Calculations on CdIn2GeSb2As2 (space group Fmm2) with DFT-PBEsol yield a polycrystalline shear modulus in the Voigt-Reuss-Hill approximation of 22.85 GPa, a VRH-averaged elastic modulus E of 59.52 GPa, a max. Γ phonon freq. (computed cell) of 229.9 cm-1, a mixing energy relative to CdIn$_{2}$GeAs$_{4}$ and CdIn$_{2}$GeSb$_{4}$ in the I-42m structure of 21.61 meV per atom, a ν (Hill average) of 0.302 and a longitudinal sound velocity v$_{l}$ (polycrystalline) of 3.774 km/s.
Calculations on MgHgO$_{2}$ (space group R-3m, rhombohedral) with SevenNet-0 (machine-learned potential) yield a polycrystalline shear modulus in the Voigt-Reuss-Hill approximation of 24.84 GPa, a VRH-averaged elastic modulus E of 68.72 GPa, an elastic tensor component C$_{11}$ of 135.9 GPa, an elastic tensor component C$_{12}$ of 45.62 GPa, an elastic tensor component C$_{13}$ of 53.59 GPa and an elastic tensor component C$_{33}$ of 401.6 GPa.
With DFT-r2SCAN, we obtain for Ti$_{4}$Rh (space group R-3m, rhombohedral) a theoretical density of 6.149 g/cc, an average nearest-neighbor distance of 2.627 Å, an a of 4.464 Å, a c-axis length of 13.82 Å and an average Ti-site bond length (8 nearest neighbors) of 2.766 Å.
Calculations on In$_{2}$Ga$_{2}$AlP$_{5}$ (space group Imm2, orthorhombic) with DFT-PBEsol (remark: without LO-TO splitting) yield a highest optical phonon frequency at Γ of 427 cm-1.
Calculations on RbCsPb$_{2}$As$_{2}$ (space group C2/m, monoclinic) with DFT-r2SCAN yield a lowest optical phonon frequency at Γ (imaginary shown as negative) of 31.75 cm-1.
With DFT-HSE06, we obtain for HfTaVC2 (space group C2) a cell volume per atom of 12.9 Å³ per atom.
With DFT-r2SCAN, we obtain for RbTlI2 (space group R3m) a theoretical lowest direct bandgap of 3.340 eV.
Calculations on V3Au2 (space group I4/mmm) with DFT-PBEsol (remark: without LO-TO splitting) yield a highest optical phonon frequency at Γ of 319 cm-1.
Calculations on TaPd$_{2}$ (space group Immm, orthorhombic) (+3.6% biaxial strain in the (001) plane, other dimensions held) with optPBE-vdW yield a lowest optical phonon frequency at Γ (imaginary shown as negative) of 90.62 cm-1.
Calculations on ZrTiS$_{4}$Br$_{4}$ (space group C2, monoclinic) with TASK yield a hole effective mass (harmonic mean over directions) of 3.354 m0.
With DFT-r2SCAN, we obtain for Zr2MnVPt4 (space group Cmmm) a lowest optical phonon frequency at Γ (imaginary shown as negative) of 79.59 cm-1.
With DFT-HSE06, we obtain for beta-SiC a theoretical energy gap of 2.32 eV. Experiment gives SiC (F-43m) a band gap of 2.4 eV (cubic 3C zincblende).
With DFT-r2SCAN, we obtain for InAl2P3 (space group Imm2) an a of 3.963 Å, a lattice constant b of 11.89 Å, a c-axis length of 5.613 Å, a theoretical density of 3.286 g/cc, an average nearest-neighbor distance of 2.392 Å and a minimum distance from Al to its nearest neighbors of 2.361 Å.
Calculations on W2VSi2Ge (space group Cmmm) (on the lattice of Ti2VSi2Ge) with r2SCAN+D3(BJ) yield a DOS within ~0.2 eV of E$_{F}$ of 0.616 states/eV per atom.
Calculations on ZrOsGe (space group P-62m, hexagonal) with DFT-PBEsol yield a theoretical energy gap of 0.00 eV.
Calculations on Be$_{2}$CuAlTe$_{4}$ (space group I-42m, tetragonal) (at 4.5 GPa) with DFT-PBEsol yield a static dielectric constant κ of 9.9.
With DFT-r2SCAN, we obtain for RbBeCl$_{3}$ (space group Cmc2$_{1}$, orthorhombic) (+2.4% uniaxial strain along [001]) a lowest optical phonon frequency at Γ (imaginary shown as negative) of 43.62 cm-1, an orientationally averaged electronic relative permittivity ε$_{r}$,∞ of 2.429 and a mean long-wavelength refractive index of 1.559.
With RS-DDH, we obtain for Be$_{3}$MgSeTe$_{3}$ (space group R3m, rhombohedral) (-1.6% uniaxial strain along [0001]) a theoretical lowest direct bandgap of 2.687 eV.
Calculations on Cu$_{3}$N (space group Pm-3m, cubic) with DFT-PBEsol yield a ΔE$_{f}$ of 0.25 eV/atom. As measured, Cu3N (Pm-3m) has a formation enthalpy of 74.4 kJ/mol, or 0.193 eV/atom (D0_9, 298.15 K).
With BEEF-vdW, we obtain for CoFI (space group P2$_{1}$/m, monoclinic) a cell volume per atom of 24.0 Å³ per atom.
Calculations on Ti$_{6}$AgIn (space group Pm-3, cubic) with DFT-r2SCAN yield a DOS within ~0.4 eV of E$_{F}$ of 1.117 states/eV per atom and a max. Γ phonon freq. (computed cell) of 319.6 cm-1.
Calculations on TiCrRu5Ir (space group Amm2) (under 4 GPa pressure) with DFT-r2SCAN yield an a of 3.754 Å, a lattice constant b of 7.584 Å, a c-axis length of 7.565 Å, a theoretical density of 12.30 g/cc, an average nearest-neighbor distance of 2.590 Å and a minimum distance from Cr to its nearest neighbors of 2.554 Å.
Calculations on SrCuZnGa (space group R3m, rhombohedral) with TM (remark: doubtful: it includes the strain energy of another functional's geometry) yield a ΔE$_{f}$ of -0.21 eV/atom.
Calculations on elpasolite-type NaK$_{2}$GaF$_{6}$ with DFT (LDA) yield an orientationally averaged electronic relative permittivity ε$_{r}$,∞ of 2.151, a mean long-wavelength refractive index of 1.467 and a refractive index difference n$_{e}$ − n$_{o}$ of 0.000.
Calculations on SiO$_{2}$ (space group Ibam, orthorhombic) (at 6 GPa) with rVV10 yield a cell volume per atom of 11.0 Å³ per atom. Measurements on SiO2 (P3221) at ambient pressure find a volume of 12.54 Å³/atom (diffraction).
With HSE06+D3(BJ), we obtain for MgAl$_{2}$Se$_{4}$ (space group R-3m, rhombohedral) a theoretical lowest direct bandgap of 2.153 eV.
With DFT-r2SCAN, we obtain for CuCoP (space group P4/nmm, tetragonal) a theoretical density of 7.197 g/cc, an average nearest-neighbor distance of 2.234 Å, an a of 3.604 Å, a c-axis length of 5.453 Å and an average first-shell bond length around the Cu site of 2.254 Å.
With DFT-r2SCAN, we obtain for HfRh$_{4}$Zn$_{2}$Si (space group P4/mmm, tetragonal) a ρ(300 K) of 15.3 μΩ·cm.
Calculations on CuAl$_{3}$As$_{2}$Se$_{2}$ (space group P-4m2, tetragonal) with DFT-PBEsol yield an elastic tensor component C$_{13}$ of 57.31 GPa, an elastic tensor component C$_{33}$ of 100.6 GPa, an elastic tensor component C$_{44}$ of 43.02 GPa, a ν (Hill average) of 0.300, a longitudinal sound velocity v$_{l}$ (polycrystalline) of 5.248 km/s and a transverse acoustic velocity v$_{T}$ in polycrystalline form of 2.803 km/s.
Calculations on CdInPTe (space group R3m, rhombohedral) with DFT-PBEsol yield a cell volume per atom of 29.4 Å³ per atom.
Calculations on PbSe (space group P6$_{3}$/mmc, hexagonal) with DFT-PBEsol yield an elastic tensor component C$_{44}$ of 39.94 GPa, a ν (Hill average) of 0.301, a longitudinal sound velocity v$_{l}$ (polycrystalline) of 3.177 km/s, a transverse acoustic velocity v$_{T}$ in polycrystalline form of 1.694 km/s and a Debye temperature derived from elastic moduli of 183.9 K. In the lab, PbSe (Fm-3m) shows a Poisson's ratio of 0.29 (300 K, ultrasonic pulse-echo), a longitudinal speed of sound of 3200 m/s (300 K, ultrasonic pulse-echo) and a transverse speed of sound of 1750 m/s (300 K, ultrasonic pulse-echo). In the lab, PbSe (cubic, Fm-3m) shows a Debye temperature of 138 K (single crystal).
Calculations on W$_{2}$MoCr (space group Fm-3m, cubic) with AM05 yield a DOS within ~0.2 eV of E$_{F}$ of 0.497 states/eV per atom and a Fermi-surface average of v$_{F}$ of 4.093 10⁵ m/s.